crystal  space group  system  experiment  functional  remark  result
orthorhombic LaPd  #63  -  -  DFT-r2SCAN  -  one-dimensional r.m.s. amplitude of vibration of lanthanum atoms at 0 K 0.041 Å; one-dimensional r.m.s. amplitude of vibration of palladium atoms at 0 K 0.047 Å
Zn2TiON2  Cmc21  -  -  DFT-r2SCAN  without LO-TO splitting  highest-frequency Γ mode without LO–TO splitting 801 cm⁻¹
cubic Fe2CoGe  #216  -  saturation moment per atom = 1.25 μB (polycrystal, 5 K, SQUID magnetometry at 5 T)  DFT-r2SCAN  -  μ_0M_s 1.49 T; spin polarization ratio at the Fermi level -40 %
Ba2BiTaO6  R-3  electrons  -  r2SCAN+SOC  -  900 K Seebeck coefficient when doped to 1e+18 carriers per cubic centimeter -688 uV/K; 900 K Seebeck coefficient when doped to 1e+19 carriers per cubic centimeter -490 uV/K; 900 K Seebeck coefficient when doped to 1e+20 carriers per cubic centimeter -297 uV/K; 900 K Seebeck coefficient when doped to 1e+21 carriers per cubic centimeter -129 uV/K
rhombohedral HfP2S6  #146  at 300 K  -  r2SCAN+rVV10  -  median heat-carrier speed in the least thermally conductive direction 1.5 km/s; median τph (heat carriers, lowest-κ direction) 53 ps
rhombohedral BiNiIn2O6  #146  -  -  r2SCAN+U  -  average on-site IFC (Bi) 271 N/m; average on-site IFC (Ni) 153 N/m; average on-site IFC (In) 236 N/m; average on-site IFC (O) 148 N/m
orthorhombic ScMoO4  #60  -  -  r2SCAN+U  -  energy above the hull (EAH) 37 meV per atom; ρ 4.92 g cm⁻³
rhombohedral NiRuF6  #148  -  -  r2SCAN+U  -  minimum Ru–F interatomic distance 1.93 Å; minimum Ni–F interatomic distance 2.00 Å